Compound; Symmetry; Case; Theory; Result; observed
tetragonal Ta2Si; No. 140; (001) plane strained biaxially by -1.5%; r2SCAN+rVV10; average DOS within approximately ±0.2 eV of the Fermi level 0.487 states/eV per atom; -
rhombohedral Cu3Ca2Si; No. 166; using the Ca2Ir3Si cell parameters; HSE06; average DOS within approximately ±0.2 eV of the Fermi level 0.355 states/eV per atom; -
hexagonal In3Ir2Zr3; No. 189; -; mBEEF; average DOS within approximately ±0.2 eV of the Fermi level 0.339 states/eV per atom; -
L10 CoPt; P4/mmm; +1% uniaxial strain along [001]; TM; "average DOS within approximately ±0.2 eV of the Fermi level 0.847 states/eV per atom; average vF 4.425 10⁵ m/s; electron spin polarization in an energy window around EF -55.42 %; largest on-site spin moment 1.955 Bohr magnetons; energy relative to the unstrained structure 0.876 meV atom⁻¹; uniaxial tensile stress (negative in compression) 2.242 GPa"; CoPt (P4/mmm): ordered moment = 1.7 μB (for Co, on a powder)
Al5As2Sb3; R-3m; -; PBEsol; average DOS within approximately ±0.2 eV of the Fermi level 0.408 states/eV per atom; -
TaNbMo6; P4/mmm; +2% biaxial strain in the (100) plane; r2SCAN+SOC; "average DOS within approximately ±0.2 eV of the Fermi level 0.488 states/eV per atom; energy relative to the unstrained structure 15.06 meV atom⁻¹; mean in-plane stress (negative in compression) 7.243 GPa"; -
rhombohedral Ni3Pt; No. 166; -; HSE06; "average DOS within approximately ±0.2 eV of the Fermi level 0.327 states/eV per atom; electron spin polarization in an energy window around EF -27.41 %; largest on-site spin moment 1.128 Bohr magnetons"; -
orthorhombic SnCu2Te3; No. 44; (001) plane strained biaxially by -1.6%; LAK; average DOS within approximately ±0.2 eV of the Fermi level 0.064 states/eV per atom; -
rhombohedral ordered Ga2P0.5Sb0.5Bi; No. 160; -; r2SCAN; average DOS within approximately ±0.2 eV of the Fermi level 0.073 states/eV per atom; -
monoclinic AlIn2As3; No. 8; -; vdW-DF3-opt1; average DOS within approximately ±0.2 eV of the Fermi level 0.401 states/eV per atom; -
hexagonal Cu3Nb4; No. 191; -; MS-PBEl; average DOS within approximately ±0.2 eV of the Fermi level 0.883 states/eV per atom; -
Ir3Zn; Pmmm; -; r2SCAN+SOC; "average DOS within approximately ±0.2 eV of the Fermi level 0.804 states/eV per atom; average vF 3.395 10⁵ m/s"; -
orthorhombic InAuZr; No. 63; -; rSCAN; average DOS within approximately ±0.2 eV of the Fermi level 0.415 states/eV per atom; -
monoclinic ordered La2Al2Se0.5S0.5; No. 12; -; rev-vdW-DF2; average DOS within approximately ±0.2 eV of the Fermi level 0.425 states/eV per atom; -
trigonal GaBNSb; No. 156; -; r2SCAN; "average DOS within approximately ±0.2 eV of the Fermi level 0.112 states/eV per atom; unscreened plasma energy in the basal plane 3.006 eV; bulk resistivity × MFP, directional mean 42.47 10⁻¹⁶ Ω m²; in-plane ρ0 × λ (⊥ c) 34.50 10⁻¹⁶ Ω m²"; -
tetragonal Ga2Cr5Hf; No. 115; -; HSE06; average DOS within approximately ±0.2 eV of the Fermi level 0.449 states/eV per atom; -